crystal  space group  method  volume per atom [Å³ per atom]  lab value
LuTe  P-6m2  r2SCAN meta-GGA  28  LuTe (Fm-3m): volume 26.48 Å³/atom (diffraction)